{"compound": "chalcopyrite CuInSe2", "method": "PBE0", "Debye temp. [K]": 236, "expt.": "Debye temperature = 218 K (chalcopyrite)"}
{"compound": "LaTe3", "space_group": "Cmcm, orthorhombic", "method": "r²SCANh", "Debye temp. [K]": 180, "expt.": "Debye temperature = 180.4 K (single crystal, calorimetric, relaxation calorimetry)"}
{"compound": "YNiC2", "space_group": "Amm2, orthorhombic", "method": "HSEsol", "Debye temp. [K]": 633, "expt.": "YNiC2 (Cm): Debye temperature = 620 K (polycrystal, calorimetric, relaxation calorimetry)"}
{"compound": "half-Heusler TiCoSb", "method": "PBE0", "Debye temp. [K]": 443, "expt.": "Debye temperature = 417 K (half-Heusler, from elastic constants, sound velocity measurement)"}
{"compound": "C15 HfZn2", "method": "r²SCAN0", "Debye temp. [K]": 383, "expt.": "Debye temperature = 289 K (cubic Laves, MgCu2 type, calorimetric, low-temperature heat capacity)"}
{"compound": "spinel HgCr2Se4", "method": "r²SCAN0", "Debye temp. [K]": 259, "expt.": "Debye temperature = 540 K (spinel, high temperature range)"}
{"compound": "Ba2Cu3O4Cl2", "space_group": "I4/mmm, tetragonal", "method": "PBE0", "Debye temp. [K]": 304}
{"compound": "rutile MnF2", "method": "DFT-HSE06", "Debye temp. [K]": 397, "expt.": "Debye temperature = 367 K (rutile, from elastic constants)"}
{"compound": "Magnéli phase V4O7", "method": "r²SCANh", "Debye temp. [K]": 699, "expt.": "Debye temperature = 729 K"}
{"compound": "LuNiC2", "space_group": "Amm2", "method": "HSEsol", "Debye temp. [K]": 523, "expt.": "LuNiC2 (monoclinic CDW superstructure, Cm): Debye temperature = 500 K (single crystal, calorimetric, low temperature specific heat)"}
{"compound": "fluorite CdF2", "space_group": "Fm-3m, cubic", "method": "r²SCANh", "Debye temp. [K]": 336, "expt.": "Debye temperature = 328.5 K (fluorite, calorimetric)"}
{"compound": "B6P", "space_group": "R-3m, rhombohedral", "method": "B3LYP", "Debye temp. [K]": 1409, "expt.": "Debye temperature = 1160 K (boron carbide type, from elastic constants, sound velocities)"}